First-principles data

When the point defect P(i) in 4H-SiC (#186) (4H polytype, charge +3, no free-carrier scattering, 1e20 defects/cm³, averaged over directions) is calculated with r2SCAN + T-matrix and Boltzmann transport (remark: this method missed its lab check on dopants that give free carriers; the defect's scattering is probably a little low), the k_L (T = 200 K) is 463 W/mK, the k_L (T = 400 K) is 170 W/mK and the k_L (T = 600 K) is 109 W/mK.

We ran HSE06 (partly with r2SCAN force constants) + T-matrix and Boltzmann transport on the point defect Sn(In) in ZB InP (charge +1, no free-carrier scattering, 1e20 defects/cm³) (remark: the same calculation in r2SCAN missed its lab check on dopants that give free carriers; the defect's scattering is probably a little low) and found that its k_L (T = 200 K) is 95.1 W/mK, its k_L (T = 400 K) is 41.9 W/mK and its k_L (T = 600 K) is 25.2 W/mK.

We ran HSE06 (partly with r2SCAN force constants) + Boltzmann transport (3- and 4-phonon and isotope scattering) on rutile GeO2 (P42/mnm) (averaged over directions) (remark: not checked against measurements) and found that its k_L (T = 200 K) is 93.9 W/mK, its k_L (T = 300 K) is 52.5 W/mK, its k_L (T = 400 K) is 36.2 W/mK and its k_L (T = 600 K) is 22.6 W/mK. As measured, GeO2 (P42/mnm) has a thermal conductivity of 52.9 W/(m K) (film, 1100 nm, along c, 300 K, time-domain thermoreflectance).

We ran HSE06 (partly with r2SCAN force constants) + T-matrix and Boltzmann transport on the point defect H(Sb) in Al1 Sb1 (#216) (charge -2, H relaxed off the site, like an interstitial beside a vacancy, no free-carrier scattering, 1e20 defects/cm³) (remark: the same calculation in r2SCAN missed its lab check on dopants that give free carriers; the defect's scattering is probably a little low; from a small supercell, whose images affect the defect strongly; rough, as an atom is too loosely held to be harmonic) and found that its k_L (T = 200 K) is 8.73 W/mK, its k_L (T = 400 K) is 6.95 W/mK and its k_L (T = 600 K) is 5.83 W/mK.

We ran r2SCAN + T-matrix and Boltzmann transport on the point defect F(i) in cubic diamond (C) (charge +1, no free-carrier scattering, 1e20 defects/cm³) (remark: this method missed its lab check on dopants that give free carriers; rough, as an atom is too loosely held to be harmonic) and found that its k_L (T = 200 K) is 1660 W/mK, its k_L (T = 400 K) is 690 W/mK and its k_L (T = 600 K) is 534 W/mK.

We ran r2SCAN + T-matrix and Boltzmann transport on the point defect Y(Si) in β-Si3N4 (charge -1, no free-carrier scattering, 1e20 defects/cm³, averaged over directions) (remark: this method missed its lab check on dopants that give free carriers; the defect's scattering is probably a little low; this method makes the pure crystal's conductivity far too high) and found that its k_L (T = 200 K) is 69.4 W/mK, its k_L (T = 400 K) is 45.9 W/mK and its k_L (T = 600 K) is 35.4 W/mK.

We ran HSE06 (partly with r2SCAN force constants) + T-matrix and Boltzmann transport on the point defect Zn(i) in c-BAs (charge +2, no free-carrier scattering, 1e20 defects/cm³) (remark: the same calculation in r2SCAN missed its lab check on dopants that give free carriers) and found that its k_L (T = 200 K) is 195 W/mK, its k_L (T = 400 K) is 112 W/mK and its k_L (T = 600 K) is 88.1 W/mK.

We ran PBEsol (partly with r2SCAN force constants) + Boltzmann transport (3- and 4-phonon and isotope scattering) on zinc-blende BP (remark: only informally compared with measurements) and found that its k_L (T = 200 K) is 974 W/mK, its k_L (T = 300 K) is 496 W/mK, its k_L (T = 400 K) is 328 W/mK and its k_L (T = 600 K) is 195 W/mK. When it is measured, the thermal conductivity is 350 W/(m K) (300 K).